{"compound": "chalcopyrite CuAlSe2", "method": "Boltzmann equation in the hybrid HSE06", "HSE06 BTE fraction of phonon thermal conductivity arising from intermode tunneling at 300 K [%]": 2.20, "κL anisotropy (max/min) at 300 K from the HSE06 phonon BTE": 1.12, "κL along the lowest-κL direction (HSE06, 300 K) [W m-1 K-1]": 5.18, "mean relative phonon linewidth at 300 K (BTE, HSE06) [%]": 1.96, "mean phonon thermal conductivity at 300 K from Boltzmann transport with the HSE06 hybrid functional [W m-1 K-1]": 5.39}
{"compound": "CaO2", "space_group": "I4/mmm", "method": "G0W0@r2SCAN", "calculated G0W0+SOC direct band gap [eV]": 6.57, "lowest direct bandgap relative to the fundamental bandgap (one-shot GW with spin-orbit interaction) [eV]": 0.15}
{"compound": "DyFe2Ge2", "space_group": "I4/mmm", "method": "r2SCAN", "remark": "4f moments left out", "largest atomic magnetic moment [μB]": 2.76, "magnetization [T]": 0.74, "absolute value of the spin polarization at EF [%]": 4, "E(lowest non-FM order) − E(FM) [meV per magnetic atom]": 33, "experiment": "saturation moment per atom 2.04 μB (in a saturating field, along c, 2 K, SQUID magnetisation at 55 kOe)"}
{"compound": "HoPtAs", "space_group": "P6_3/mmc", "method": "rev-vdW-DF2", "formation enthalpy [eV per atom]": -1.23}
{"compound": "Ba2Hf7O16", "space_group": "R-3", "method": "PBE0, of the electrons alone, at long wavelengths", "birefringence": 0.040, "refractive index (RI)": 2.023}
{"compound": "BiAlTeCl4", "space_group": "I-4", "method": "HISS", "HISS-predicted energy gap [eV]": 3.06, "calculated excess of the smallest direct bandgap over the fundamental bandgap at the HISS level [eV]": 0.03}
{"compound": "Sc4Zr3O12", "space_group": "P-1", "method": "Boltzmann equation in r2SCAN", "relative coherence contribution to the lattice thermal conductivity at 300 K (BTE, r2SCAN) [%]": 19.56, "max-to-min anisotropy ratio of the phonon thermal conductivity at 300 K from r²SCAN BTE calculations": 1.30, "lowest principal lattice thermal conductivity at 300 K from the phonon Boltzmann equation with r2SCAN force constants [W m-1 K-1]": 3.59, "mean ratio of phonon line width to phonon frequency at 300 K (DFT-BTE, r2SCAN) [%]": 3.45, "BTE-calculated mean phonon thermal conductivity κph at 300 K using the r²SCAN functional [W m-1 K-1]": 4.02, "isotropically averaged lattice contribution to the thermal conductivity for a crystallite size of 20 nm at 300 K (DFT, r2SCAN) [W m-1 K-1]": 2.27}
{"compound": "Gd3FeO6", "space_group": "Cmc21", "method": "HSE06, on the structure from r2SCAN, of the electrons alone, at long wavelengths", "birefringence": 0.045, "refractive index (RI)": 2.017}
{"compound": "Hg2GeSe4", "space_group": "I-4", "method": "r2SCANh", "formation enthalpy [eV per atom]": -0.32}
{"compound": "MgV4S8", "space_group": "F-43m", "method": "r2SCAN", "TD-DFT optical penetration depth δp at λ = 30.4 nm [nm]": 93.8, "TD-DFT optical penetration depth δp at λ = 58.4 nm [nm]": 11.7, "TDDFT reflectance at 30.4 nm [%]": 0.11, "TDDFT reflectance at 58.4 nm [%]": 19.5}
{"compound": "Co(IO3)2", "space_group": "P2_1", "method": "r2SCAN+U", "mean atomic volume [Å³ per atom]": 14.8}
{"compound": "La3Mg7Tl4", "space_group": "C2/m", "method": "r2SCAN", "modulus of elasticity in shear [GPa]": 30, "E-modulus [GPa]": 74}
{"compound": "Fe2Al13", "space_group": "P-1", "method": "r2SCAN", "bulk modulus [GPa]": 100}
{"compound": "Ca2Sn3O8", "space_group": "C2/m", "system": "temperature: 300, grain: 20, mass of: Sn, mass: 47.9", "method": "Boltzmann equation in PET-MAD, on a structure that the potential relaxed and DFT didn't, with Sn's mass set to 47.9", "MLIP-BTE ⟨κl⟩ at 300 K with one element assigned a different mass [W m-1 K-1]": 11.05, "lattice thermal conductivity along the most conductive direction at 300 K from the Boltzmann transport equation (machine-learned potential, atomic mass of one element changed) [W m-1 K-1]": 12.85, "lattice thermal conductivity along the least conductive direction at 300 K (BTE, machine-learned potential, atomic mass of one element changed) [W m-1 K-1]": 7.44, "κ_lat anisotropy (max/min) at 300 K from the phonon BTE using an ML potential, with mass substitution on one element": 1.73, "average isotopically pure lattice thermal conductivity at 300 K (BTE, machine-learning potential, atomic mass of one element changed) [W m-1 K-1]": 11.17, "MLIP-BTE average phonon linewidth normalized by frequency at 300 K with mass substitution on one element [%]": 1.20}
{"compound": "Y3BiSe2", "space_group": "P-3m1", "method": "r2SCAN", "formation enthalpy [eV per atom]": -1.69}
{"compound": "Zr2TcCo(110) slab", "space_group": "Fm-3m", "method": "r2SCAN", "E_surf [J/m²]": 2.24}
{"compound": "Ca4GaSi3", "space_group": "Pmm2", "method": "r2SCAN+rVV10", "mean atomic volume [Å³ per atom]": 24.1}
{"compound": "Sc3Mg8", "space_group": "R-3m", "method": "r2SCAN+rVV10", "modulus of elasticity in shear [GPa]": 31, "E-modulus [GPa]": 77}
{"compound": "ScGaO3(21-30) slab", "space_group": "P6_3cm", "method": "r2SCAN", "E_surf [J/m²]": 1.29}
{"compound": "Ni2MnIn(110) slab", "space_group": "Fm-3m", "method": "r2SCAN", "E_surf [J/m²]": 1.43}
{"compound": "Ca2ScMn6Si6", "space_group": "I4/mmm", "method": "r2SCAN", "mean atomic volume [Å³ per atom]": 16.8}
{"compound": "ordered Zr0.5Ti1.5Ge", "space_group": "I4mm", "method": "r2SCAN", "largest atomic magnetic moment [μB]": 0.72, "magnetization [T]": 0.00, "absolute value of the spin polarization at EF [%]": 0.00, "E(lowest non-FM order) − E(FM) [meV per magnetic atom]": -9}
{"compound": "SrAs2S4", "space_group": "P1", "method": "at 0 K, r2SCAN+rVV10", "largest clamped electro-optic coefficient [pm/V]": 33.16, "largest n³r at constant strain [pm/V]": 585.0, "clamped n³r/ε in the optimal direction (ε parallel to the applied field) [pm/V]": 29.96}
{"compound": "RbInW2O8", "space_group": "P-3m1", "method": "r2SCAN", "calculated Kane energy parameter of the lowest vertical band-to-band transition [eV]": 0.00}